SevenNet-l3i5+D3(BJ) (machine-learned potential) gives 6H-cadmium diiodide in No. 156 a volume of 35.5 Å^3/atom. Experimentally, CdI2 (R-3m) has a volume of 35.47 Å³/atom (diffraction). SevenNet-l3i5+D3(BJ) (machine-learned potential) gives indium gallium oxide (InGaO3) in No. 148 ((0001) in-plane biaxial strain of -1%) a volume of 11.3 Å^3/atom. In experiments on unstrained InGaO3 (P63/mmc), the volume is 11.42 Å³/atom (diffraction). r²SCAN gives tantalum niobium vanadium nitride (TaNb3V2N6) in No. 156 ((0001) in-plane biaxial strain of -0.75%) a volume of 10.0 Å^3/atom. mBJ gives 15R-carborundum ((0001) in-plane biaxial strain of -0.75%) a theoretical band gap of 2.88 eV. Experiment gives unstrained SiC (15R, R3m) a band gap of 3.0 eV (indirect). PBEsol gives potassium yttrium titanium oxide (KYTi2O6) in No. 38 a theoretical band gap of 2.28 eV. SevenNet-l3i5+D3(BJ) (machine-learned potential) predicts that a sheet of In2SSe (remark: without LO-TO splitting) has a top zone-centre optical mode of 255 cm-1. r²SCAN predicts that cobalt nickel silicide (CoNi4Si10) in No. 139 ((001) in-plane biaxial strain of +2%) has a mean density of states in a window of roughly ±0.4 eV centred on EF of 0.197 states/eV per atom, a ΔE vs. the undeformed cell of 6.498 meV per atom and an average in-plane normal stress (+ tensile, − compressive) of 4.126 GPa. PBE gives a sheet of indium(II) sulfide (uniaxial strain εxx = +4.5%, x ∥ shortest lattice vector) (remark: without LO-TO splitting) a top zone-centre optical mode of 267 cm-1. PBEsol predicts that hafnium zirconium vanadium silicide (HfZrV2Si4) in No. 6 has a heat of formation of -0.68 eV atom⁻¹. PBE gives TiSn3O8 in I-42m an electron band mass of 0.34 mₑ. r²SCAN predicts that lanthanum bismuth aluminum oxide (LaBiAl2O6) in No. 121 (under uniaxial strain of +1.5% in the [100] direction, other dimensions fixed) (remark: doubtful) has a hole conductivity effective mass (directional harmonic mean) of 1.384 mₑ. PBEsol predicts that a sheet of Ga2SeS (-2% biaxial strain in its plane) has a theoretical lowest direct bandgap of 2.448 eV. mBJ gives Fe2Se3O9 in P63/m (+3% uniaxial strain along [0001], other dimensions held) (remark: not the ground state) a magnetic moment per atom of 0.71 μB per atom. LDA gives Br5ClCs2Pb2 in No. 42 (remark: without LO-TO splitting) a top zone-centre optical mode of 198 cm-1. PET-OMat-S (machine-learned potential) gives α-quartz SiO2 in P3221 (-1.5% biaxial strain in the (0001) plane, other dimensions held) a ΔE vs. the undeformed cell of 1.910 meV per atom and an average in-plane normal stress (+ tensile, − compressive) of -1.574 GPa. HSE06@PBE gives a sheet of indium gallium selenide (In3GaSe4) (in-plane εxx = εyy = +4%) a theoretical band gap of 1.68 eV. HSE06@PBE gives alpha-trisilicon tetranitride (uniaxial strain ε = -1.5% along [0001]) a theoretical lowest direct bandgap of 5.993 eV. When unstrained Si3N4 (P31c) is measured, the optical gap is 5.6 eV (powder, diffuse reflectance edge). PBEsol gives tungsten titanium vanadium oxide (WTi2VO8) in No. 21 (uniaxial strain ε = +2.4% along [010]) a maximum first-shell bond length around vanadium of 1.999 Å and an average transverse strain of -0.515 %. PBE+D3(BJ) predicts that niobium molybdenum sulfide (NbMoS4) in No. 187 has a volume of 18.0 Å^3/atom. PBE gives holmium cobalt silicide (HoCo3Si7) in No. 167 a lattice parameter a of 7.331 Å and a unit-cell edge length c of 19.07 Å. HSE06 predicts that LaGaB2O6 in R3 has a theoretical band gap of 5.36 eV. PBE predicts that magnesium zinc selenide (MgZnSe2) in No. 156 ((0001) in-plane biaxial strain of +1.6%) has a ΔE vs. the undeformed cell of 3.460 meV per atom and an average in-plane normal stress (+ tensile, − compressive) of 1.428 GPa. SevenNet-0 (machine-learned potential) gives intermetallic Ga2Ni2Sn in No. 127 a heat of formation of -0.23 eV atom⁻¹. PBE gives HfTi3O8 in P3m1 (remark: doubtful) a volume of 26.1 Å^3/atom.